Computed values

crystal & space group & theory & bulk modulus K [GPa] & observed \\
\hline
NbTaK$_{2}$O$_{6}$ & P4/mmm & DFT (PBEsol) & 197 & - \\
Ti$_{4}$CN$_{3}$ & P4/mmm & DFT (PBEsol) & 291 & - \\
BaCaMg8Y2 & P3m1 & PET-MAD-S 1.6 (machine-learned potential) & 30 & - \\
LiZnPTe3Se & P1 & PET-OMAD-S (machine-learned potential) & 20 & - \\
Al$_{5}$BN$_{6}$ & P-62m & r2SCAN+rVV10 & 110 & - \\
Fe$_{5}$Ti$_{3}$ & Im-3m & PET-OMat-S (machine-learned potential) & 165 & - \\
Hg$_{2}$Cd$_{2}$SSe$_{3}$ & Pm & MACE-MPA-0 (machine-learned potential) & 41 & - \\
SnMg$_{4}$Si$_{3}$N$_{8}$ & P3m1 & DFT (PBEsol) & 146 & - \\
Ga$_{5}$InAs$_{2}$PSb$_{3}$ & Cm & SevenNet-l3i5 (machine-learned potential) & 45 & - \\
ZnCdMg$_{2}$O$_{4}$ & R3m & DFT (PBE) & 146 & - \\
Sn$_{2}$SiGeO$_{8}$ & Pmmm & rigid-ion Morse (force field) & 251 & - \\
ordered Zr$_{0.5}$Ti$_{0.5}$S$_{3}$ & Pm & PBE+D3(BJ) & 44 & - \\
B1 KH & - & DFT (PBE) & 14 & bulk modulus 15.6 GPa (powder, high-pressure X-ray diffraction) \\
Na2SbPN4 & I-4 & DFT (PBEsol) & 92 & - \\
AlRhRuTi & P4mm & PET-MAD-S 1.6 (machine-learned potential) & 183 & - \\
Nb$_{3}$As$_{3}$I$_{2}$Br & Cm & MACE-MPA-0 (machine-learned potential) & 29 & - \\
Ag$_{6}$CuLiO$_{4}$ & I222 & MACE-MPA-0 (machine-learned potential) & 76 & - \\
TaRbCs$_{2}$O$_{8}$ & I-42m & DFT-LDA & 40 & - \\
Si$_{5}$C$_{3}$Ge$_{2}$ & R3m & SevenNet-0 (machine-learned potential) & 109 & - \\
Pd$_{3}$Ni$_{2}$Co$_{2}$Fe & Pm & EAM (force field) & 165 & - \\
ordered Mg$_{0.5}$Zn$_{0.5}$O & P3m1 & DFT (PBEsol) & 131 & - \\
ordered CdTe$_{0.75}$S$_{0.25}$ & P-43m & PET-OMat-S (machine-learned potential) & 38 & - \\
CuCo$_{6}$ & R-3m & EAM (force field) & 165 & - \\
ordered Sc$_{0.6}$Al$_{0.4}$N & C2/m & DFT (PBEsol) & 221 & - \\